Cu2Sb in P4/nmm, -1.5% biaxial strain in the (001) plane; WC; average DOS within approximately ±0.2 eV of the Fermi level: 0.322 states/eV per atom
CoAgSn2 in Pmn21; MACE-MPA-0 (machine-learned potential); E_f: 0.09 eV atom⁻¹
Ag, -1% uniaxial deformation along [001]; GGA-PBE; average DOS within approximately ±0.2 eV of the Fermi level: 0.275 states/eV per atom; Fermi-surface average of vF: 13.94 10⁵ m/s; strain energy: 0.091 meV/atom; axial stress under uniaxial loading (tensile positive): -0.358 GPa
AlCTaTi in #160, +3% uniaxial deformation along [11-20]; GGA-PBE; lattice parameter c: 20.95 Å; theoretical density: 7.645 g/cc; average nearest-neighbor distance: 2.320 Å; shortest C nearest-neighbour distance: 2.101 Å; largest C–ligand distance in the first coordination shell: 2.198 Å; mean strain normal to the load axis: -0.718 %
WC in Fm-3m; GGA-PBE; volume per atom: 10.4 Å^3/atom [measured: WC (P-6m2): volume = 10.38 Å³/atom (300 K, diffraction)]
cubic Br3CaCs; TPSS; orientationally averaged effective hole mass (harmonic average): 1.385 m_e
Au3Pd in #12, (100) in-plane biaxial strain of +2.4%; GGA-PBE; volume per atom: 17.6 Å^3/atom
MoSeTe, two-dimensional crystal, uniaxial strain εyy = +0.75%, y in-plane and ⊥ shortest lattice vector; GGA-PBE (remark: doubtful); IP: 5.51 eV